DFT results

GGA-PBEsol predicts that a (100) slab of strontium titanium tin oxide (Sr$_2$TiSnO$_6$) [#87] (5.6 Å film) has a computed E$_g$^dir of 3.160 eV.
r²SCAN predicts that a (100) slab of stishovite (SiO$_2$) [#136] (10.5 Å film) has a computed E$_g$^dir of 5.571 eV. In the lab, bulk SiO2 (P42/mnm) shows an optical gap of 8.75 eV (single crystal, 290 K, optical absorption threshold).